First-principles data

ordered MoS₁.₇₅Se₀.₂₅ [P3m1], 3 GPa
functional: GLLB-SC
hole conductivity effective mass (directional harmonic mean): 0.800 mₑ

ordered Ge₀.₅Si₂.₅N₄ [Pm], biaxially strained by -2.4% in the (001) plane
functional: PBE
remark: doubtful
hole conductivity effective mass (directional harmonic mean): 1.287 mₑ

Co₆RuW [P6̄m2]
functional: WC
net magnetization: 0.45 μB/atom

ordered InAs₀.₇₅P₀.₂₅ [P4̄3m], under uniaxial strain of +0.75% in the [001] direction
functional: PBEsol
E_strain: 0.186 meV/atom
uniaxial normal stress (compression negative): 0.334 GPa

ordered Sn₀.₂Si₀.₈C [I4̄m2]
functional: GFN1-xTB (tight binding)
remark: without LO-TO splitting
highest Γ-point phonon frequency: 791 cm^-1

AsB₃Sb₂ [I4̄m2]
functional: PBE
V/N: 17.2 A^3/atom

δ-NNb
functional: LDA
V/N: 10.4 A^3/atom
measured: volume 10.50 Å³/atom (diffraction)

NbS₄V, 2D sheet
functional: PBE
average nearest-neighbor distance: 2.407 Å
vertical distance between the top and bottom atoms: 3.100 Å
length of lattice vector a: 3.279 Å
unit-cell parameter b: 5.663 Å
average distance from the V site to its 6 nearest neighbors: 2.398 Å